Simulation summary

trigonal Al<sub>2</sub>PSb (space group P3m1) by SCAN0 => mean atomic volume 24.3 A^3/atom
cubic InLa<sub>7</sub> (space group Fm-3m), [110] axis strained uniaxially by +1.5% by PET-MAD-S 1.6 (machine-learned potential) (remark: doubtful: this method may have relaxed the cell to another structure than the given one) => mean atomic volume 33.7 A^3/atom
tetragonal IrLiRb<sub>2</sub>Cl<sub>6</sub> (space group I4/m) by r2SCAN meta-GGA (remark: doubtful) => elastic Debye temperature θ<sub>D</sub> 213.2 K
tetragonal BiSr<sub>2</sub>Cl<sub>2</sub> (space group I4/mmm) by AM05 => calculated band gap 0.00 eV
half-Heusler titanium cobalt antimonide, +1.5% isotropic strain within the (001) plane by PET-MAD-S 1.6 (machine-learned potential) => Tr(κ<sub>L</sub>)/3 at 300 K 22.18 W/m-K, phonon thermal conductivity perpendicular to the c-axis at 300 K 21.71 W/m-K, lattice thermal conductivity κ<sub>L</sub> along c at 300 K 23.12 W/m-K, isotropic average of the lattice thermal conductivity tensor at 300 K in the absence of isotopic disorder 22.87 W/m-K [experimental value: unstrained TiCoSb (F-43m): thermal conductivity 24 W/(m K) (polycrystal, 300 K, measured total), thermal conductivity 25 W/(m K) (300 K); unstrained TiCoSb (half-Heusler, F-43m): thermal conductivity 24 W/(m K) (298 K)]
Ba2SrCdS4 (space group Cmmm) by mTASK => calculated band gap 3.07 eV
rhombohedral LuFClI (space group R3m) by r²SCAN+D3(BJ) => bulk elastic modulus 32 GPa
trigonal Ti<sub>2</sub>Nb<sub>2</sub>TaN<sub>5</sub> (space group P3m1) by optB88-vdW => mean atomic volume 10.5 A^3/atom
cubic RhPd<sub>3</sub> (space group Pm-3m), constrained to the Pd<sub>3</sub>Ag lattice by vdW-DF2 (remark: doubtful) => ⟨v<sub>F</sub>⟩ 2.018 10⁵ m/s
orthorhombic Sn<sub>2</sub>ZrSiO<sub>8</sub> (space group Cmm2) by r2SCAN meta-GGA => directional harmonic mean hole mass ⟨1/m<sub>h</sub>*⟩⁻¹ 1.713 m_0, VRH shear modulus G 115.5 GPa, Hill Young's modulus E<sub>H</sub> 296.6 GPa, polycrystalline Poisson's ratio ν (Hill average) 0.284, isotropic aggregate V<sub>P</sub> 7.982 km/s
orthorhombic Ti<sub>3</sub>HfCN (space group Amm2) by r2SCAN meta-GGA => density of electronic states g(E) within roughly 0.2 eV on either side of the Fermi level 0.512 states/eV per atom
monoclinic Ga<sub>5</sub>InSe<sub>6</sub> (space group Cm) by rVV10 => bulk elastic modulus 29 GPa